Computed values

- CdTe (#125): PBE V/N 41.7 A^3/atom [experimental value: CdTe (F-43m): volume 34.01 Å³/atom (diffraction)]
- Be2HCl3 (#63): r2SCAN+rVV10 V/N 20.8 A^3/atom
- VFe3Ni4 (I4/mmm): r2SCAN+rVV10 V/N 11.2 A^3/atom
- ScCo3 (#221): PBE V/N 12.9 A^3/atom